Calculated properties

Sr$_3$Pd$_3$Ga$_2$Sn (Amm2)
functional: r2SCAN+SOC
calculated band-gap energy: 0.00 eV

SrLa4Ag5 (P4/mmm)
functional: HISS
calculated band-gap energy: 0.00 eV

SrP$_2$ (P2$_1$/c), (001) facet, 5.9 Å thick film
functional: sX-LDA
calculated band-gap energy: 0.63 eV
measured: bulk SrP2 (P21/c): band gap 1.3 eV (UV-vis spectroscopy)

β-TeI (C2/m)
functional: HSE06+D3(BJ)
calculated band-gap energy: 1.35 eV
measured: band gap 0.78 eV (β, single crystal, thermal gap from conductivity, electrical conductivity vs temperature)

KLi2LuSb2 (P-3m1), (11-20) surface, 6.9 Å film
functional: HSEsol
calculated band-gap energy: 1.50 eV

Pb$_5$Se$_3$Te$_2$ (Immm), (010) facet, 12.5 Å thick film
functional: LDA
calculated band-gap energy: 0.73 eV

Ta2Pt3S2Se8 (C2/m), sheet, 2 layers
functional: r2SCAN+D3(BJ)-ATM
calculated band-gap energy: 0.00 eV

kermesite (Sb$_2$OS$_2$), 2D form, 2L
functional: HSE06+D3(BJ)
calculated band-gap energy: 2.38 eV

BaMgZr2O6 (I-42m)
functional: TASK
calculated band-gap energy: 5.00 eV

Mg$_2$Cd$_3$STe$_4$ (Imm2)
functional: HSEsol
calculated band-gap energy: 1.66 eV

CuAgB2C8N8 (F-43m)
functional: evGW0@PBEsol
calculated band-gap energy: 5.93 eV

HgMg$_3$Te$_4$ (Pmm2)
functional: DSH
calculated band-gap energy: 2.48 eV

NiSiP$_2$ (P3m1)
functional: HSE06
calculated band-gap energy: 0.00 eV

SrPtGa$_3$ (Cmcm), (100) facet, 6.3 Å thick film
functional: HSEsol
calculated band-gap energy: 0.00 eV

sellaite (MgF$_2$), (110) facet, 16.4 Å thick film
functional: r2SCAN
calculated band-gap energy: 6.94 eV
measured: bulk MgF2 (P42/mnm): band gap 12.2 eV

K$_2$TlPO$_4$ (Imm2), (100) facet, 5.7 Å thick film
functional: r2SCAN
calculated band-gap energy: 3.06 eV

Ba$_2$Bi$_2$O$_2$Te$_3$ (C2/m), (010) facet, 6.5 Å thick film
functional: PBEsol
calculated band-gap energy: 0.00 eV

ZnAlNO (Pca2$_1$), (100) facet, 5.5 Å thick film
functional: HSEsol
calculated band-gap energy: 3.27 eV

GaAlSeS (P$\bar{3}$m1), 2D form, number of layers: 1
functional: rVV10
calculated band-gap energy: 2.12 eV

Zr$_5$AgIn$_4$ (P4/mmm), (110) facet, 8.8 Å thick film
functional: HSE06
calculated band-gap energy: 0.00 eV

Pb$_3$SeTe$_2$ (Pmmn), (100) facet, 8.9 Å thick film
functional: r2SCAN
calculated band-gap energy: 1.15 eV

Na$_3$YCl$_6$ (R$\bar{3}$)
functional: r2SCAN
calculated band-gap energy: 5.89 eV

PdAuIn$_4$ (P4/mmm), (101) facet, 3.7 Å thick film
functional: r2SCAN
calculated band-gap energy: 0.00 eV

RaSrCdSb$_2$ (Cmc2$_1$)
functional: HSE06
calculated band-gap energy: 0.98 eV